skippenite (Bi2Se2Te) by HSE06+D3(BJ) -> theoretical electronic band gap 1.06 eV [observed: Bi2Se2Te (alloy, R-3m): band gap 0.25 eV (ARPES at 10-80 K)]
SrCaSn2Te4 (#10) by DD-PBE0 -> theoretical electronic band gap 1.50 eV
WSnO4 (Pnna) by DD-r²SCANH -> theoretical electronic band gap 2.72 eV [observed: band gap 1.7 eV (α, approximate)]
Sc5In3N8 (R-3m) by r²SCAN0 -> theoretical electronic band gap 3.20 eV